DFT results

crystal, symmetry, case, functional, remark, result, observed
VTe₂, -, "2D form, cell parameters taken from MoTe₂", LDA, -, largest atomic spin magnetic moment 0.612 μB, -
CuO, P42/mmc, -0.75% biaxial strain in the (001) plane, PBE, -, out-of-plane strain ε⊥ for the (001) orientation 0.595 %, -
tetragonal Hf₂TiC₃, "I4/mmm, no. 139", -, PET-MAD-S 1.6 (machine-learned potential), -, lowest zone-center optical phonon frequency (negative if imaginary) 124.5 cm⁻¹, -
hexagonal Ti₆GaAs, "P6̄m2, no. 187", -, RPBE, doubtful: it includes the strain energy of another functional's geometry, E_f -0.34 eV/atom, -
α-Si₃N₄, -, +1% biaxial (0001) strain at constant perpendicular cell length, PBE, -, conduction-band effective mass 0.58 m_0, "Si3N4 (amorphous): electron mass 0.5 m_e (film, approximate value)"
cubic Ni₂InGe, "Fm3̄m, no. 225", -, PET-OMat-S (machine-learned potential), -, average volume per atom 14.4 Å3/atom, -
spinel Hf₃N₄, -, -, PBE, -, bulk modulus K 221 GPa, "Hf3N4 (I-43d): bulk modulus 227 GPa (powder, compression measurements)"
cubic ReRu, "Pm3̄m, no. 221", -, SevenNet-l3i5 (machine-learned potential), -, average volume per atom 14.4 Å3/atom, -
hexagonal BaSrTi₂S₆, "P6̄m2, no. 187", -, RPBE, doubtful: it includes the strain energy of another functional's geometry, E_f -1.69 eV/atom, -
2H-WSe₂, "P6₃/mmc, no. 194", uniaxial strain ε = +1% along [11̄00], optB88-vdW, -, directionally averaged hole effective mass (harmonic mean) 0.774 m_0, "WSe2 (2H (Bernal-stacked) bilayer, P63/mmc): hole mass 0.38 m_e (few layers, 2 layers, scanning SET compressibility)"
Sb₂SeTe₂, -, "2D form, -0.5% in-plane biaxial strain", PBE, -, lowest zone-center optical phonon frequency (negative if imaginary) 42.06 cm⁻¹, -
Be2RuPt, P4/mmm, -, PET-OMAD-S (machine-learned potential), -, average volume per atom 10.8 Å3/atom, -